{"formula": "In₅Ga₃As₈", "sg": "Pmm2, no. 25", "xc": "HSE06 hybrid DFT", "computed band gap [eV]": 0.5}
{"formula": "Hf₃Sn", "sg": "Pm3̄m, no. 221", "xc": "HSE06 hybrid DFT", "computed band gap [eV]": 0.0}
{"formula": "NbMnAl", "sg": "P6₃/mmc, no. 194", "case": "AFM, alternating (112̄0) planes", "xc": "HISS", "computed band gap [eV]": 0.0}
{"formula": "Ti2SiMoC4", "sg": "P3m1", "xc": "HSE06 hybrid DFT", "computed band gap [eV]": 0.0}
{"formula": "Sr₃SiO", "sg": "Imma, no. 74", "case": "(100) biaxial strain, ε = +1%", "xc": "GLLB-SC", "computed band gap [eV]": 1.0, "observed": "Sr3SiO (Pnma): optical gap = 0.84 eV (from a Tauc plot for a direct gap, at room temperature, by diffuse reflectance, on a pressed powder)"}
{"formula": "TiW₃", "sg": "Immm, no. 71", "xc": "revTPSS", "computed band gap [eV]": 0.0}
{"formula": "MnGa₂Se₄ (manganese gallium selenide)", "sg": "I4̄, no. 82", "case": "ε_[001] = +1%, uniaxial", "xc": "HSE06 hybrid DFT", "computed band gap [eV]": 2.5, "observed": "unstrained MnGa2Se4 (I-4): band gap = 2.5 eV (single crystal, 298 K, optical absorption edge)"}
{"formula": "SrRhO₃", "sg": "Imma, no. 74", "xc": "HSE06 hybrid DFT", "computed band gap [eV]": 0.0}
{"formula": "PtRu", "sg": "R-3m", "xc": "DFT-LDA", "computed band gap [eV]": 0.0}
{"formula": "YScSe₂O₆F₂", "sg": "Pm, no. 6", "case": "(010) biaxial strain, ε = +0.8%", "xc": "HSE06 hybrid DFT", "computed band gap [eV]": 5.3}
{"formula": "Hf₃PbO", "sg": "Cmcm, no. 63", "xc": "DFT-LDA", "computed band gap [eV]": 0.0}
{"formula": "Co₈Ni", "sg": "I4/mmm, no. 139", "xc": "GGA-PBEsol", "computed band gap [eV]": 0.0}